First-principles data

trigonal HgCd₃S₂Te₂ (P3m1), uniaxial strain ∥ [0001]: -1% / Stillinger-Weber (force field) (remark: without LO-TO splitting) / maximum zone-center phonon frequency (no LO-TO splitting): 349 cm-1
Cs3AuSeS (R3c) / PBEsol (remark: without LO-TO splitting) / maximum zone-center phonon frequency (no LO-TO splitting): 336 cm-1
orthorhombic Pt₂Ti₂Mg (Immm) / PBEsol+SOC / magnetization M: 0.17 μB per atom
rock-salt InAs (Fm-3m), -1.5% uniaxial strain along [110] / PET-MAD-S 1.6 (machine-learned potential) / volume per atom: 22.9 Å³ per atom [observed: unstrained InAs (F-43m): volume = 27.79 Å³/atom (diffraction)]
hexagonal InZnMo₄C₂ (P6̄m2) / r2SCAN+rVV10 / volume per atom: 13.8 Å³ per atom
monoclinic TiNi (P2₁/m), [100]–[010] shear strain: +2.4% / PET-OMat-S (machine-learned potential) / strain energy Es: 1.920 meV/atom / shearing stress: 1.857 GPa
cubic CaNaP (F4̄3m) / HSE06 / calculated min. direct gap: 2.786 eV
orthorhombic Zr₃MgN (Pmmm) / PET-OMAD-S (machine-learned potential) / volume per atom: 18.5 Å³ per atom
BaPdSbO6 (P312) / SevenNet-0 (machine-learned potential) / Voigt–Reuss–Hill shear modulus: 28.50 GPa / Hill-averaged Young's modulus: 76.23 GPa / elastic stiffness coefficient c11: 136.1 GPa / elastic stiffness coefficient c12: 78.67 GPa / elastic stiffness coefficient c13: 49.35 GPa / elastic stiffness coefficient c33: 97.04 GPa
trigonal ZrHf₃CN₃ (P3m1) / r2SCAN / volume per atom: 12.0 Å³ per atom
rhombohedral graphite (C) (R-3m) / vdW-DF3-opt2 / volume per atom: 8.7 Å³ per atom [observed: volume = 8.74 Å³/atom (diffraction)]
monoclinic Bi₆In₃Ca₂Sr (C2/m) / PBEsol / volume per atom: 28.9 Å³ per atom
Rb4PI (R-3m) / r2SCAN (remark: doubtful: the gap is so narrow that the bands may be crossed or inverted) / calculated min. direct gap: 0.295 eV
half-Heusler RuTaSb / DSH / calculated bandgap: 1.16 eV
trigonal Rh₂CaO₆ (P3̄1m) / MS1 / spin polarization around the Fermi energy: -99.65 % / maximum spin magnetic moment on a single atom: 0.897 μ_B
monoclinic AlGaSe₃ (Cc) / PBEsol (remark: doubtful) / hole effective mass (harmonic mean over directions): 0.485 m_0